Computed values

When SnTe (Fm-3m) is measured, the volume is 31.55 Å³/atom (diffraction). According to rVV10, SnTe [#11] has a volume of 33.7 Å³/atom. According to GGA-PBEsol, Na2Ga2SeTe3 [Fmm2] has a volume of 26.5 Å³/atom. According to HSE12s, Mg₄Ta₂Pd₃Pt₃ [#123] has a volume of 15.7 Å³/atom. Experiment gives Cr2B (I4/mcm) at ambient pressure a volume of 9.67 Å³/atom (diffraction). At the r²SCAN level, Cr₂B [#140] (at 4.5 GPa) shows a volume of 9.1 Å³/atom. According to r²SCAN, Na2Bi2O2SSe [Cmm2] (P4mm order) has a volume of 19.2 Å³/atom. Measurements on MgS (Fm-3m) find a volume of 17.61 Å³/atom (diffraction). At the HSE level, rock-salt MgS [#225] shows a volume of 17.5 Å³/atom. According to HSE, pyrite PtN₂ ((001) plane strained biaxially by -0.8%) has a volume of 9.0 Å³/atom. According to r²SCAN, K₂CuAuCl₆ [#139] ((001) plane strained biaxially by +1.5%) has a volume of 26.3 Å³/atom.